Task: estimate the rev-vdW-DF2 result for TaMoSTe3 (P3m1) (under uniaxial strain of -3.6% in the [1-100] direction).
Answer: volume 24 Å³/atom

Q: What does DFT-PBEsol give for RuNi (R-3m) (under biaxial strain of +1% in the (0001) plane)?
A: The volume is 12 Å³/atom.

Task: estimate the GFN1-xTB (tight binding) result for γ-Si3N4 (Fd-3m) (+1.2% biaxial strain in the (001) plane).
Answer: volume 9 Å³/atom
Experimentally, unstrained Si3N4 (P63/m) has a volume of 10.40 Å³/atom (295 K, diffraction).

Q: What does PET-MAD-S 1.6 (machine-learned potential) give for Ti4Si3Ge (Cmmm)?
A: The volume is 15 Å³/atom.

Q: What does PET-OMAD-S (machine-learned potential) give for Hf2TiMoN4 (P4mm) (external pressure of 6 GPa)?
A: The volume is 10 Å³/atom.

Q: What does PET-MAD-S 1.6 (machine-learned potential) give for silver diphosphide (P21/c)?
A: The volume is 19 Å³/atom.
Measurements on it find a volume of 18.76 Å³/atom (diffraction).

Task: estimate the DFT-PBEsol result for VAu7 (Fm-3m).
Answer: volume 17 Å³/atom

Task: estimate the DFT-PBEsol result for Ta2NS (Amm2) (under uniaxial strain of +2.4% in the [010] direction).
Answer: volume 14 Å³/atom

Task: estimate the PET-MAD-S 1.6+D3(BJ) (machine-learned potential) result for W4S5Se3 (Cm) (Cm ordering, 45% unlike pairs).
Answer: volume 19 Å³/atom

Task: estimate the PET-OMAD-S (machine-learned potential) result for NbTa3Si4 (Pmmm).
Answer: volume 15 Å³/atom

Q: What does DFT (LDA) give for MgLaYO4 (I4mm)?
A: The volume is 12 Å³/atom.

Q: What does DFT-r2SCAN give for Li3NbS4 (P-43m) (under biaxial strain of +2.25% in the (001) plane)?
A: The volume is 29 Å³/atom.

Task: estimate the DFT-PBE result for MgCdSn2O6 (R3) (under biaxial strain of +2% in the (0001) plane).
Answer: volume 13 Å³/atom

Q: What does DFT (LDA) give for tetragonal silicon(IV) sulfide (I-42d) (under biaxial strain of -1.5% in the (001) plane)?
A: The volume is 21 Å³/atom.
In the lab, unstrained SiS2 (I-42d) shows a volume of 21.34 Å³/atom (diffraction).

Q: What does PBE+D3(BJ) give for VSn2S3Se3 (P3m1)?
A: The volume is 22 Å³/atom.

Task: estimate the DFT-PBEsol result for AgCuAl3 (Cm) (+1.6% uniaxial strain along [100]).
Answer: volume 15 Å³/atom

Q: What does MACE-MPA-0+D3(BJ) (machine-learned potential) give for BiSbSe3 (R3m) (under uniaxial strain of -0.5% in the [11-20] direction)?
A: The volume is 27 Å³/atom.

Task: estimate the DFT-PBEsol result for B2 LiPd.
Answer: volume 13 Å³/atom
In the lab, LiPd (Pm-3m) shows a volume of 13.19 Å³/atom (diffraction).

Q: What does AM05 give for aluminium?
A: The volume is 16 Å³/atom.
In experiments on Al (Fm-3m), the volume is 16.41 Å³/atom (diffraction).

Task: estimate the PET-OMat-S (machine-learned potential) result for RbKS3 (Cmc21) (-3% uniaxial strain along [001]).
Answer: volume 30 Å³/atom

Task: estimate the PET-OMat-S (machine-learned potential) result for rocksalt zirconium(II) oxide (Fm-3m).
Answer: volume 12 Å³/atom
As measured, ZrO (Fm-3m) has a volume of 12.33 Å³/atom (diffraction).

Q: What does GFN1-xTB (tight binding) give for Ga4PAs2Sb (Amm2)?
A: The volume is 25 Å³/atom.

Q: What does DFT-PBEsol give for NbWSi4 (Amm2) (under biaxial strain of -1.2% in the (010) plane)?
A: The volume is 14 Å³/atom.

Q: What does DFT-PBE give for NbW2 (Fmmm) (under biaxial strain of +0.8% in the (001) plane)?
A: The volume is 17 Å³/atom.